Computed values

Sc5AlN6 [Cmmm] was studied in r²SCAN, where its unit cell dimension a equals 4.455 Å, its length of lattice vector b equals 13.24 Å, its lattice parameter c equals 4.453 Å, its calculated density equals 4.246 g/cm^3 and its mean nearest-neighbour distance equals 2.165 Å.

Within HSE, barium lead fluoride (Ba2PbF6) [Immm] (biaxial ε∥ = +0.8%, (010) plane) is found to have a unit cell dimension a of 4.372 Å, a length of lattice vector b of 6.078 Å, a lattice parameter c of 13.06 Å, a calculated density of 5.701 g/cm^3, a mean nearest-neighbour distance of 2.620 Å and a minimum distance from Pb to its nearest neighbors of 2.595 Å.

Within r²SCAN, InAl4P4As [R3m] (uniaxially strained by -1% along [1-100]) is found to have a unit cell dimension a of 3.934 Å, a lattice parameter c of 48.66 Å, a calculated density of 3.200 g/cm^3, a mean nearest-neighbour distance of 2.391 Å, a minimum distance from In to its nearest neighbors of 2.485 Å and a maximum first-shell bond length around indium of 2.553 Å.

inverse perovskite Sc3InN was studied in r²SCAN, where its unit cell dimension a equals 4.464 Å, its calculated density equals 4.923 g/cm^3, its mean nearest-neighbour distance equals 2.417 Å and its average distance between Sc and its 2 nearest neighbours equals 2.232 Å. Measurements on it find a = 4.45 Å (powder).

Sn2GeSi [C2] was studied in GGA-PBEsol, where its unit cell dimension a equals 8.564 Å, its length of lattice vector b equals 8.567 Å, its lattice parameter c equals 7.315 Å, its calculated density equals 5.119 g/cm^3, its mean nearest-neighbour distance equals 2.498 Å and its conventional unit-cell parameter β equals 125.2 degrees.

Within r²SCAN, NiAs-type MgSe [P63/mmc] (-0.75% biaxial strain in the (0001) plane) is found to have a unit cell dimension a of 3.812 Å, a lattice parameter c of 6.422 Å, a calculated density of 4.244 g/cm^3, a mean nearest-neighbour distance of 2.724 Å, a minimum distance from Mg to its nearest neighbors of 2.724 Å and a maximum first-shell bond length around magnesium of 2.724 Å. Measurements on unstrained MgSe (rock salt, Fm-3m) find a density of 4.2 g/cm³.

Within r²SCAN, GaAl2BN4 [I-4] is found to have a unit cell dimension a of 4.230 Å, a lattice parameter c of 8.385 Å, a calculated density of 4.217 g/cm^3, a mean nearest-neighbour distance of 1.730 Å, a minimum distance from N to its nearest neighbors of 1.627 Å and a maximum first-shell bond length around nitrogen of 1.627 Å.

WMo2 intermetallic [P-1] (biaxial ε∥ = +1.5%, (010) plane) was studied in r²SCAN, where its unit cell dimension a equals 2.782 Å, its length of lattice vector b equals 5.182 Å, its lattice parameter c equals 6.973 Å, its calculated density equals 12.99 g/cm^3, its mean nearest-neighbour distance equals 2.704 Å and its minimum distance from Mo to its nearest neighbors equals 2.703 Å.

IBr3 [P-1] (at a pressure of 2 GPa) was studied in HSE06+D3, where its unit cell dimension a equals 5.500 Å, its length of lattice vector b equals 5.908 Å, its lattice parameter c equals 8.487 Å, its calculated density equals 4.811 g/cm^3, its mean nearest-neighbour distance equals 2.593 Å and its minimum distance from Br to its nearest neighbors equals 2.503 Å.

titanium zirconium nitride (Ti2Zr2N) [P4/mmm] was studied in r²SCAN, where its unit cell dimension a equals 4.207 Å, its lattice parameter c equals 4.633 Å, its calculated density equals 5.917 g/cm^3, its mean nearest-neighbour distance equals 2.320 Å and its average distance between Ti and its 2 nearest neighbours equals 2.103 Å.

Within r²SCAN, Ba3SrNb2O9 [P-3m1] (+2.4% biaxial strain in the (0001) plane) is found to have a unit cell dimension a of 6.100 Å, a lattice parameter c of 7.424 Å, a calculated density of 5.756 g/cm^3, a mean nearest-neighbour distance of 2.189 Å, a minimum distance from Nb to its nearest neighbors of 1.901 Å and a maximum first-shell bond length around niobium of 1.901 Å.

Within r²SCAN, cesium actinium fluoride (CsAcF4) [P4/mmm] is found to have a unit cell dimension a of 4.254 Å, a lattice parameter c of 6.998 Å, a calculated density of 5.716 g/cm^3, a mean nearest-neighbour distance of 2.610 Å, a minimum distance from F to its nearest neighbors of 2.530 Å and a maximum first-shell bond length around fluorine of 3.010 Å.